First-principles data

WCo2 (space group Immm); PBEsol (remark: without LO-TO splitting); highest optical phonon frequency at Γ 240 cm^-1
Mg4S4TeZn (space group No. 44); r²SCAN (remark: without LO-TO splitting); highest optical phonon frequency at Γ 386 cm^-1
Ag3As2O8Sc (space group No. 12), 2 GPa; r²SCAN (remark: without LO-TO splitting); highest optical phonon frequency at Γ 862 cm^-1
SeSn (space group No. 42), 3 GPa; r2SCAN+rVV10 (remark: without LO-TO splitting); highest optical phonon frequency at Γ 165 cm^-1
Ge4IrNi (space group No. 123); MACE-MPA-0 (machine-learned potential) (remark: without LO-TO splitting); highest optical phonon frequency at Γ 202 cm^-1
Li2O (space group Fm-3m), +4.5% uniaxial strain along [001]; BLYP (remark: without LO-TO splitting); highest optical phonon frequency at Γ 514 cm^-1; vs experimental value: unstrained Li2O (antifluorite, Fm-3m): highest zone-centre phonon 520 cm⁻¹ (powder, Raman spectroscopy)
GaPtScTi (space group No. 99); HSE06 (remark: without LO-TO splitting); highest optical phonon frequency at Γ 260 cm^-1
HfNbSi2C4 (space group P3m1), -0.75% biaxial strain in the (0001) plane; MACE-MPA-0 (machine-learned potential) (remark: without LO-TO splitting); highest optical phonon frequency at Γ 682 cm^-1
TiW3 (space group No. 123); PET-MAD-S 1.6 (machine-learned potential) (remark: without LO-TO splitting); highest optical phonon frequency at Γ 281 cm^-1
MgSc2Se4 (space group No. 160); r2SCAN+D3(BJ)-ATM (remark: without LO-TO splitting); highest optical phonon frequency at Γ 327 cm^-1
CGaLa3 (space group No. 221), using the Gd3GaC cell parameters; r²SCAN (remark: without LO-TO splitting); highest optical phonon frequency at Γ 181 cm^-1
AlIn2N5Sc2 (space group No. 160); PBEsol (remark: without LO-TO splitting); highest optical phonon frequency at Γ 656 cm^-1
NiSiSr (space group No. 129), +1% (001) biaxial strain; PBEsol (remark: without LO-TO splitting); highest optical phonon frequency at Γ 354 cm^-1
Al3AsPSb (space group No. 8), strained +4.5% in shear between [010] and [001]; r²SCAN (remark: without LO-TO splitting); highest optical phonon frequency at Γ 420 cm^-1
AlPtSr2 (space group No. 160), uniaxial strain ε = +2% along [11-20]; PBEsol (remark: without LO-TO splitting); highest optical phonon frequency at Γ 301 cm^-1
SrZrO2S (space group P4mm); PET-OMAD-S (machine-learned potential) (remark: without LO-TO splitting); highest optical phonon frequency at Γ 494 cm^-1